Simulation summary

* AgCoTi (I4mm): HSE06 shear modulus (Hill average) 64.93 GPa, Young's modulus (Hill average) 169.6 GPa, elastic constant C11 214.4 GPa, elastic constant C12 147.5 GPa, elastic constant C13 108.3 GPa, elastic constant C33 175.6 GPa
* GaInZnSeS2Te (P1): r2SCAN hole mass (harmonic mean over directions) 0.381 m_e, highest zone-centre vibration of the computed cell 328.5 cm⁻¹, energy of mixing from ZnInGaSe3Te and ZnInGaS3Te in the P1 structure 1.848 meV/atom
* SnNbSc (P4/nmm): PBEsol volume 21.0 Å³ per atom
* FeCoSb (P4/nmm): r²SCAN-L density of states within about 0.2 eV of the Fermi level 0.628 states/eV per atom, spin polarisation near the Fermi level -40.81 %, largest spin moment on one atom 2.700 μB
* aluminium phosphide (P42/mnm): r2SCAN volume 21.5 Å³ per atom
* BiLa6AsO12 (R-3): HSE06 (remark: doubtful: it includes the strain energy of another functional's geometry) energy of mixing from La3BiO6 and La3AsO6 in the R-3 structure -17.27 meV/atom
* beta-lithium antimonide: r2SCAN volume 17.4 Å³ per atom [experiment: volume 17.75 Å³/atom (diffraction)]
* Hf2ZrTe3S2Se (Cm): r²SCAN+D3(BJ) density of states within about 0.4 eV of the Fermi level 0.169 states/eV per atom, energy of mixing from Hf2ZrS5Se and Hf2ZrTe5Se in the Cm structure 13.87 meV/atom
* B5N4P (I-4): PET-OMat-S (machine-learned potential) elastic constant C44 331.8 GPa, Poisson's ratio (Hill average) 0.131, Vickers hardness (empirical estimate) 42.90 GPa, longitudinal speed of sound in a polycrystal 14.16 km/s, transverse speed of sound in a polycrystal 9.228 km/s, elastic Debye temperature 1573 K
* AlHfTi6 (P-6m2): r²SCAN+SOC volume 17.7 Å³ per atom
* HfSr2Se4 (I4/mmm): HSE06 calculated smallest direct gap 1.243 eV
* YSH (P63/mmc), +2% (11-20) biaxial strain, out-of-plane dimension fixed: HSE06 (remark: without LO-TO splitting) top optical phonon 1185 cm⁻¹
* AlCo3 (Fm-3m): LDA density of states within about 0.2 eV of the Fermi level 1.410 states/eV per atom, mean Fermi velocity 1.823 10⁵ m/s, spin polarisation near the Fermi level -65.77 %, largest spin moment on one atom 1.620 μB
* scheelite scandium vanadate, +1% isotropic strain within the (110) plane: PBEsol (remark: without LO-TO splitting) top optical phonon 830 cm⁻¹ [experiment: unstrained ScVO4 (I41/a): highest zone-centre phonon 826.1 cm⁻¹ (powder, Raman)]
* thallium(I) hexafluorophosphate (R-3m): r2SCAN lowest optical phonon at the zone centre (negative if imaginary) -41.73 cm⁻¹, mean electronic relative permittivity 2.224, long-wavelength refractive index (mean over directions) 1.491, birefringence (extraordinary less ordinary index) 0.028
* ordered Mg0.25Cd0.25Hg0.25Zn0.25Te (Pm): HSE12 volume 33.1 Å³ per atom
* ZnTi2 (P63/mmc): r²SCAN+D3(BJ) (remark: doubtful: a missing or small moment may come from starting with too little spin, or none) density of states within about 0.2 eV of the Fermi level 1.514 states/eV per atom
* PtZrBa (P4/nmm): PBEsol bulk modulus 58 GPa
* VSc3N4 (Cmmm): HSE06 (remark: doubtful: the run may have ended in a false, metastable or unconverged electronic or spin state) density of states within about 0.2 eV of the Fermi level 0.059 states/eV per atom, spin polarisation near the Fermi level 84.63 %
* L21 AlRu2Nb, +0.8% [001] uniaxial strain: r²SCAN+SOC calculated band gap 0.00 eV
* cubic rubidium magnesium chloride, -0.5% isotropic strain within the (110) plane: WC energy relative to the unstrained cell 0.253 meV/atom, mean in-plane stress, positive in tension -0.331 GPa
* InTi2N (P63/mmc): PBEsol density of states within about 0.2 eV of the Fermi level 0.557 states/eV per atom
* IrWNbO9 (P3m1): HSE06 energy of formation -1.46 eV per atom
* AlTa2C (R-3m): vdW-DF (remark: doubtful: it includes the strain energy of another functional's geometry) energy of formation -0.44 eV per atom
* γ-Si3N4 (Fd-3m): OFR2 calculated smallest direct gap 3.473 eV [experiment: band gap 4.8 eV (cubic spinel, powder, soft X-ray absorption and emission spectroscopy)]
* ordered AuAl0.5Ga0.5S0.5Se1.5 (P1): HSE06 (remark: doubtful: it includes the strain energy of another functional's geometry) energy of mixing from Au2Ga2SSe3 and Au2Al2SSe3 in the C2 structure -1.663 meV/atom
* palladium diphosphide (C2/c): LDA calculated band gap 0.29 eV [experiment: band gap 0.65 eV]
* Zn9AlGa2 (P-1): PBEsol density 6.991 g/cm³, mean distance to the nearest neighbour 2.621 Å, lattice constant a 5.443 Å, lattice constant b 6.194 Å, lattice constant c 6.212 Å, mean distance from Al to its 12 nearest neighbours 2.759 Å
* ordered RbNa0.5Li0.5S (P-4m2): r²SCAN-L mean electron mass 0.33 electron masses
* BiBa2Rb2Sb (P-4m2): r2SCAN (remark: doubtful) hole mass (harmonic mean over directions) 1.645 m_e
* TiTaN (P4/nmm): PBEsol resistivity from phonons at 300 K (in the basal plane) 25.33 μΩ cm, resistivity from phonons at 300 K (along c) 52.98 μΩ cm, electron-phonon coupling constant λ 0.404, electrons' mean free path at 300 K 5.180 nm
* AuLa2LiO2Se2 (P-4m2), +2.4% isotropic strain within the (001) plane: r²SCAN+D3(BJ)-ATM lowest optical phonon at the zone centre (negative if imaginary) 18.96 cm⁻¹, mean electronic relative permittivity 6.911, long-wavelength refractive index (mean over directions) 2.629